| Formula | Space group | Case | Method | Remark | Result | measured |
|---|---|---|---|---|---|---|
| cubic Ba2NaOsO6 (barium sodium osmium oxide) | Fm-3m, no. 225 | substitutional Zr on the Ba site, 1 of 8 replaced | r2SCAN | doubtful | density of states within about 0.4 eV of the Fermi level 0.315 states/eV per atom; spin polarisation near the Fermi level 88.50 %; net spin moment of the cell 6 μB | - |
| triclinic WSnTe2Se2 | P-1, no. 2 | - | PET-OMAD-S (machine-learned potential) | - | shear modulus (Hill average) 15.04 GPa; Young's modulus (Hill average) 38.16 GPa; highest zone-centre vibration of the computed cell 214.7 cm⁻¹; Poisson's ratio (Hill average) 0.269; longitudinal speed of sound in a polycrystal 2.599 km/s; transverse speed of sound in a polycrystal 1.462 km/s | - |
| cristobalite-type aluminum orthophosphate(100) | I-4, no. 82 | t_film = 10.2 Å | PBE0@PBE | - | electron affinity 3.7 eV | - |
| rhombohedral InGaS3 (indium gallium sulfide) | R3c, no. 161 | - | MACE-MPA-0 (machine-learned potential) | - | volume 21 Å³/atom | - |
| trigonal Ga3Al3As5Sb | P3m1, no. 156 | neutral Ga vacancy (next to 3 As and 1 Sb), 48-site supercell, all Δμ = 0 relative to the elemental phases | r2SCAN | doubtful | formation energy 3.0 eV | - |
| tetragonal ordered Hf0.5Ti0.5O2 | P4/nbm, no. 125 | - | PET-OMAD-S (machine-learned potential) | - | highest zone-centre vibration of the computed cell 749.1 cm⁻¹ | - |
| trigonal ordered In0.5Al0.5N | P3m1, no. 156 | neutral N vacancy (site 4 of 6), 36-site supercell, all Δμ = 0 relative to the elemental phases | PET-OMat-S (machine-learned potential) | - | formation energy 0.5 eV | - |
| SnSb2Te4 | - | substitutional Ga on the Sn site in a sheet, 1 of 4 replaced | RPBE | doubtful: it includes the strain energy of another functional's geometry | substitution energy 0.5 eV | - |
| monoclinic SrTiGeO5 | P2_1/c, no. 14 | substitutional Ga on the Ge site, 1 of 4 replaced | PBEsol | doubtful | net spin moment of the cell 1 μB | - |
| FeB-type YNi(010) | - | t_film = 6.1 Å | r2SCAN | - | density of states within about 0.2 eV of the Fermi level 0.612 states/eV per atom | - |
| In2GaSb3 | P3m1 | (11-20) surface, 9.0 Å film | AM05 | - | ionization energy 4.4 eV | - |
| Janus PtSSe | P3m1, no. 156 | two-dimensional crystal, 3 layers thick | LDA | doubtful | work function 5.7 eV | - |
| monoclinic intermetallic IrRh5(100) | C2/m, no. 12 | t_film = 19.9 Å | PBE | - | work function 5.1 eV | - |
| hexagonal trilithium antimonide | P6_3/mmc, no. 194 | - | PET-OMat-S (machine-learned potential) | - | volume 20 Å³/atom | volume 19.88 Å³/atom (diffraction) |
| cubic intermetallic Co3Fe(111) | Pm-3m, no. 221 | t_film = 6.0 Å | PBE | - | density of states within about 0.2 eV of the Fermi level 0.915 states/eV per atom; spin polarisation near the Fermi level -64.83 %; largest spin moment on one atom 2.677 μB | - |
| monoclinic calcium carbodiimide | C2/m, no. 12 | neutral C vacancy, 32-atom supercell at -0.5% (0001) epitaxial strain | PBEsol | doubtful | net spin moment of the cell 2 μB | - |